Tl₃VO₄ (thallium vanadium oxide) (Imm2)
functional: r2SCAN+rVV10
shear modulus: 14 GPa
Young's modulus: 36 GPa

HgI2 (Pnma)
functional: r2SCAN+D4
magnetic moment: 0.00 μB per atom

Ra₂CrWO₆ (radium chromium tungsten oxide) (P6̄m2)
functional: r2SCAN+U+rVV10
volume: 14.1 Å³ per atom

HAsOBr₂ (P1̄)
functional: rev-vdW-DF2
formation energy: -0.70 eV per atom

LaAcNiO4 (Cmc21)
functional: DFT-r2SCAN
density: 8.24 g/cm³
cohesive energy: 6.30 eV/atom

K₂CdNiF₆ (potassium cadmium nickel fluoride) (Fm3̄m)
functional: DFT-r2SCAN
bulk modulus: 77 GPa

Ta₇Te₄ (tantalum telluride) (Amm2)
functional: r2SCAN+rVV10
volume: 24.1 Å³ per atom

Fe₂O₃ (iron oxide) (Imm2)
functional: r2SCAN+U
volume: 11.0 Å³ per atom
measured: Fe2O3 (R-3c): volume 10.04 Å³/atom (diffraction)

DyTiGe (P4/nmm)
functional: DFT-PBE
volume: 21.1 Å³ per atom
measured: volume 20.63 Å³/atom (diffraction)

WSe₂ (tungsten selenide) (P6̄m2)
functional: r2SCAN+rVV10
volume: 22.6 Å³ per atom
measured: WSe2 (P63/mmc): volume 20.26 Å³/atom (diffraction)

NbMo intermetallic (Cmmm)
functional: DFT-r2SCAN
volume: 16.7 Å³ per atom

Cs2AgRhCl6 (Fm-3m)
functional: r2SCAN+rVV10, averaged at 300 K
mean hole mass: 4.92 mₑ

ScOsGe (P-62m)
functional: DFT-r2SCAN
shear modulus: 103 GPa
Young's modulus: 260 GPa

ZrAuGa intermetallic (F4̄3m)
functional: DFT-r2SCAN
formation energy: -0.65 eV per atom

MnBr2·2H2O (Immm)
functional: r2SCAN+rVV10
formation energy: -1.12 eV per atom

Sr₂LuTa₃O₁₁ (strontium lutetium tantalum oxide) (P2₁/m)
functional: DFT-HSE06
volume: 12.7 Å³ per atom

FrKS3 (Cmc21)
functional: r2SCAN+rVV10
magnetic moment: 0.00 μB per atom

NaAuAs (sodium gold arsenide) (P6₃/mmc)
functional: DFT-r2SCAN
formation energy: -0.35 eV per atom

Sc₃Ti₂Ge₃ (scandium titanium germanide) (P6₃/mcm)
functional: DFT-PBE
formation energy: -0.78 eV per atom

Rb2AgIrBr6 (P-3m1)
functional: HSE06, on r2SCAN+rVV10's cells
HSE06 gap's slope with pressure: -183.4 meV per GPa

BiSeI (Pnma)
functional: r2SCAN+rVV10
magnetic moment: 0.00 μB per atom

SrBi₂O₆ (strontium bismuth oxide) (P3̄1m)
functional: DFT-HSE06
calculated band gap: 2.92 eV
measured: band gap 1.93 eV (PbSb2O6 type)

tetragonal double perovskite Sr₂GaSbO₆
functional: DFT-PBE
density: 6.07 g/cm³
energy above competing phases: 29 meV/atom
cohesive energy: 4.90 eV/atom
measured: density 6.22 g/cm³ (tetragonal)

CsBF₄ (I4₁/amd)
functional: DFT-r2SCAN
density: 3.57 g/cm³
cohesive energy: 4.99 eV/atom
measured: CsBF4 (barite type, Pnma): density 3.305 g/cm³

ErCuS₂ (erbium copper sulfide) (P3m1)
functional: rev-vdW-DF2
density: 6.20 g/cm³
energy above competing phases: 6 meV/atom
measured: ErCuS2 (orthorhombic ErCuS2 type, P212121): density 6 g/cm³ (X-ray density)

CaMnC (calcium manganese carbide) (P4₂/mmc)
functional: DFT-r2SCAN
largest atomic moment: 2.96 μB
magnetisation: 0.00 T
size of the spin polarisation at Fermi level: 0.0 %
lead of parallel spins over the best other order: -118 meV per magnetic atom

RbCr₂F₆ (rubidium chromium fluoride) (C2/m)
functional: r2SCAN+U
volume: 15.5 Å³ per atom

NaVWCl6 (P312)
functional: r2SCAN+U+rVV10
volume: 24.2 Å³ per atom

AlHSe (C2/m)
functional: r2SCAN+rVV10
formation energy: -0.57 eV per atom

BaPbTeO₆ (P6̄c2)
functional: DFT-r2SCAN
magnetic moment: 0.00 μB per atom

Y₂CBr₂ (R3̄m)
functional: r2SCAN+rVV10
volume: 23.6 Å³ per atom

Sr2MnWO6 (C2/c)
functional: DFT-r2SCAN
density: 6.60 g/cm³
cohesive energy: 5.97 eV/atom
measured: Sr2MnWO6 (cubic, (NH4)3FeF6 type, Fm-3m): density 6.59 g/cm³ (calculated from lattice constant)